DFT results

The (100) surface of Cd3SSeTe in Imm2 (4.4 Å film) was studied in GGA-PBE, where its mean distance to the nearest neighbour equals 2.580 Å, its distance between the film's outermost nuclei equals 4.420 Å and its shortest distance between two atoms equals 2.476 Å. the NaBiSeTe(11-20) surface in R3m, rhombohedral (film 6.5 angstroms in thickness) was studied in GGA-PBE, where its mean distance to the nearest neighbour equals 2.871 Å, its distance between the film's outermost nuclei equals 4.572 Å and its shortest distance between two atoms equals 2.608 Å. Within GGA-PBE, the (010) surface of Ni2GeSi in Pmc21 (11.5 Å film) is found to have a mean distance to the nearest neighbour of 2.305 Å, a distance between the film's outermost nuclei of 9.990 Å and a shortest distance between two atoms of 2.232 Å. the Nb6AsP5(0 1 0) surface in Imm2, orthorhombic (film 5.0 angstroms in thickness) was studied in GGA-PBEsol, where its mean distance to the nearest neighbour equals 2.448 Å, its distance between the film's outermost nuclei equals 3.323 Å and its shortest distance between two atoms equals 2.357 Å. Within DFT-LDA, the (11-20) surface of NaSmS2 in R-3m (4.0 Å film) is found to have a mean distance to the nearest neighbour of 2.613 Å, a distance between the film's outermost nuclei of 1.979 Å and a shortest distance between two atoms of 2.591 Å. Within GGA-PBEsol, the CoNbO4(1 0 0) surface in C2/m, monoclinic (film 5.8 angstroms in thickness) is found to have a mean distance to the nearest neighbour of 1.893 Å, a distance between the film's outermost nuclei of 4.224 Å and a shortest distance between two atoms of 1.822 Å. Within GGA-PBE, a (001) film of SrS (about 12 Å thick, with Ba for the outermost Sr) is found to have a mean distance to the nearest neighbour of 3.028 Å, a height between the outermost atoms of 9.288 Å and a distance from a replaced site to the nearest atom of the rest of the film of 3.031 Å. The (100) surface of AgAl3 in C2/m (14.3 Å film) was studied in GGA-PBE, where its mean distance to the nearest neighbour equals 2.794 Å, its distance between the film's outermost nuclei equals 11.99 Å and its shortest distance between two atoms equals 2.788 Å. Within r²SCAN, the Ta2W2CN3(1 0 0) surface in Imm2, orthorhombic (film 4.4 angstroms in thickness) is found to have a mean distance to the nearest neighbour of 2.073 Å, a distance between the film's outermost nuclei of 2.807 Å and a shortest distance between two atoms of 2.018 Å. Within GGA-PBEsol, the Y2ScGaN4(0 1 0) surface in Cm, monoclinic (film 4.9 angstroms in thickness) is found to have a mean distance to the nearest neighbour of 2.090 Å, a distance between the film's outermost nuclei of 3.267 Å and a shortest distance between two atoms of 1.916 Å. the InScAl2O6(0 1 0) surface in P21/c, monoclinic (film 10.3 angstroms in thickness) was studied in GGA-PBE, where its mean distance to the nearest neighbour equals 1.853 Å, its distance between the film's outermost nuclei equals 9.211 Å and its shortest distance between two atoms equals 1.733 Å. Within GGA-PBE, the (11-20) surface of EuAl2Si2 in P-3m1 (4.2 Å film) is found to have a mean distance to the nearest neighbour of 2.588 Å, a distance between the film's outermost nuclei of 2.438 Å and a shortest distance between two atoms of 2.475 Å. A sheet of Fe2PBr in P4mm (3 layers) was studied in rev-vdW-DF2, where its mean distance to the nearest neighbour equals 2.346 Å, its height between the outermost atoms equals 14.96 Å and its mean spacing of the layers equals 5.808 Å. β-Ge3N4 in P63/m, hexagonal was studied in GGA-PBEsol, where its mean distance to the nearest neighbour equals 1.837 Å, its lattice constant a equals 8.057 Å, its lattice constant c equals 3.085 Å and its mean distance from Ge to its 4 nearest neighbours equals 1.841 Å. Experimentally, it has a = 8.038, c = 3.074 Å (powder). the zinc blende InBi(1 1 0) surface (film 9.7 angstroms in thickness) was studied in GGA-PBE, where its mean distance to the nearest neighbour equals 2.953 Å, its distance between the film's outermost nuclei equals 7.938 Å and its shortest distance between two atoms equals 2.944 Å. Within GGA-PBEsol, the rutile IrO2(0 0 1) surface (film 7.9 angstroms in thickness) is found to have a mean distance to the nearest neighbour of 1.924 Å, a distance between the film's outermost nuclei of 6.344 Å and a shortest distance between two atoms of 1.891 Å. Within r²SCAN, the CsNC(0 1 0) surface in Amm2, orthorhombic (film 11.5 angstroms in thickness) is found to have a mean distance to the nearest neighbour of 1.869 Å, a distance between the film's outermost nuclei of 8.877 Å and a shortest distance between two atoms of 1.171 Å. A sheet of PbSnO2 in Pmma (1 layer) was studied in r2SCAN+rVV10, where its mean distance to the nearest neighbour equals 2.230 Å, its height between the outermost atoms equals 2.566 Å, its lattice constant a equals 5.425 Å and its lattice constant b equals 5.445 Å. Within r²SCAN, the MnP-type CoP(1 0 0) surface (film 5.0 angstroms in thickness) is found to have a mean distance to the nearest neighbour of 2.163 Å, a distance between the film's outermost nuclei of 4.315 Å and a shortest distance between two atoms of 2.154 Å. An ultrathin sheet of CdI2-type PtSe2 (4L) was studied in PBE+D3(BJ), where its mean distance to the nearest neighbour equals 2.522 Å, its height between the outermost atoms equals 17.24 Å and its mean spacing of the layers equals 4.877 Å. the CdHgSTe(11-20) surface in R3m, rhombohedral (film 4.4 angstroms in thickness) was studied in GGA-PBEsol, where its mean distance to the nearest neighbour equals 2.535 Å, its distance between the film's outermost nuclei equals 3.023 Å and its shortest distance between two atoms equals 2.466 Å. Within rev-vdW-DF2, an ultrathin sheet of B2CTe in R3m, rhombohedral (2L) is found to have a mean distance to the nearest neighbour of 1.794 Å, a height between the outermost atoms of 9.146 Å and a mean spacing of the layers of 6.074 Å. The (010) surface of ZrGa2 in Cmmm (19.5 Å film) was studied in GGA-PBE, where its mean distance to the nearest neighbour equals 2.799 Å, its distance between the film's outermost nuclei equals 17.51 Å and its shortest distance between two atoms equals 2.758 Å. An ultrathin sheet of Ge2NCl in Pmn21, orthorhombic (1-layer) was studied in rev-vdW-DF2, where its mean distance to the nearest neighbour equals 2.150 Å, its height between the outermost atoms equals 7.692 Å, its lattice constant a equals 3.360 Å and its lattice constant b equals 4.200 Å. the LaBO3(0 1 0) surface in Pnma, orthorhombic (film 5.1 angstroms in thickness) was studied in GGA-PBEsol, where its mean distance to the nearest neighbour equals 1.552 Å, its distance between the film's outermost nuclei equals 4.559 Å and its shortest distance between two atoms equals 1.337 Å. the ordered GaP0.4As0.6(1 0 0) surface in Imm2, orthorhombic (film 5.9 angstroms in thickness) was studied in r²SCAN, where its mean distance to the nearest neighbour equals 2.376 Å, its distance between the film's outermost nuclei equals 4.469 Å and its shortest distance between two atoms equals 2.321 Å. the B19 MoIr(1 0 0) surface (film 13.4 angstroms in thickness) was studied in GGA-PBE, where its mean distance to the nearest neighbour equals 2.655 Å, its distance between the film's outermost nuclei equals 11.05 Å and its shortest distance between two atoms equals 2.628 Å. Within GGA-PBEsol, the Ge(10-10) surface in P63/mmc, hexagonal (film 10.3 angstroms in thickness) is found to have a mean distance to the nearest neighbour of 2.798 Å, a distance between the film's outermost nuclei of 7.644 Å and a shortest distance between two atoms of 2.790 Å. Within GGA-PBE, a (0001) film of Ru (about 11 Å thick, with Pt for the outermost Ru) is found to have a mean distance to the nearest neighbour of 2.651 Å, a height between the outermost atoms of 8.742 Å and a distance from a replaced site to the nearest atom of the rest of the film of 2.778 Å. the Ag(0001) surface in R-3m, rhombohedral (film 21.8 angstroms in thickness) was studied in GGA-PBE, where its mean distance to the nearest neighbour equals 2.913 Å, its distance between the film's outermost nuclei equals 19.20 Å and its shortest distance between two atoms equals 2.913 Å. the Ga2AlN3(11-20) surface in P3m1, trigonal (film 4.8 angstroms in thickness) was studied in GGA-PBE, where its mean distance to the nearest neighbour equals 1.863 Å, its distance between the film's outermost nuclei equals 3.343 Å and its shortest distance between two atoms equals 1.807 Å. the WRuO4(1 0 0) surface in Cmmm, orthorhombic (film 6.8 angstroms in thickness) was studied in GGA-PBEsol, where its mean distance to the nearest neighbour equals 1.897 Å, its distance between the film's outermost nuclei equals 6.698 Å and its shortest distance between two atoms equals 1.795 Å.